BaMg2Bi2 (P-3m1): calculated and measured properties

Lattice constant c. Experiment gives 8.22 Å (Al2CaSi2 type, X-ray diffraction). Calculations give 8.167 Å with PBEsol, 8.105 Å with LDA, 8.328 Å with PBE and 8.295 Å with r²SCAN.

Density. Experiment gives 5.95 g/cm³ (Al2CaSi2 type, X-ray density). Calculations give 5.93 g/cm³ with r²SCAN+rVV10, 5.85 g/cm³ with r²SCAN, 6.03 g/cm³ with HSEsol, 5.87 g/cm³ with HSE06, 6.023 g/cm³ with PBEsol, 6.169 g/cm³ with LDA, 5.87 g/cm³ with r²SCANh and 5.746 g/cm³ with PBE.

Lattice constant a. Experiment gives 4.86 Å (diffraction). Calculations give 4.811 Å with LDA, 4.919 Å with PBE, 4.875 Å with r²SCAN and 4.852 Å with PBEsol.